{"formula": "KNbB2O6", "sg": "Pmn21", "xc": "r2SCAN meta-GGA", "volume per atom [Å³/atom]": 13.6}
{"formula": "Sc5Ru6Al", "sg": "Immm", "xc": "r2SCAN meta-GGA", "volume per atom [Å³/atom]": 15.8}
{"formula": "K2LiCrSe4", "sg": "Fddd", "xc": "r²SCAN+rVV10", "volume per atom [Å³/atom]": 27.2}
{"formula": "BaAcAg4", "sg": "No. 191", "xc": "r2SCAN meta-GGA", "volume per atom [Å³/atom]": 28.6}
{"formula": "LiCdInF6", "sg": "No. 102", "xc": "r2SCAN meta-GGA", "volume per atom [Å³/atom]": 13.2}
{"formula": "Sm5Si3C", "sg": "No. 193", "xc": "r2SCAN meta-GGA", "volume per atom [Å³/atom]": 23.9}
{"formula": "Fe10GaAl5", "sg": "I422", "xc": "r2SCAN meta-GGA", "volume per atom [Å³/atom]": 12.6}
{"formula": "La8RuZn2", "sg": "No. 12", "xc": "r2SCAN meta-GGA", "volume per atom [Å³/atom]": 30.9}
{"formula": "Y5Co5Ga", "sg": "Cmcm", "xc": "r2SCAN meta-GGA", "volume per atom [Å³/atom]": 19.8, "experiment": "volume 19.80 Å³/atom (diffraction)"}
{"formula": "La3PI3", "sg": "No. 214", "xc": "r²SCAN+rVV10", "volume per atom [Å³/atom]": 34.5, "experiment": "volume 34.27 Å³/atom (diffraction)"}
{"formula": "NbV2Sn", "sg": "No. 123", "xc": "r2SCAN meta-GGA", "volume per atom [Å³/atom]": 16.6}
{"formula": "Nb3V3Rh2", "sg": "No. 155", "xc": "r2SCAN meta-GGA", "volume per atom [Å³/atom]": 15.3}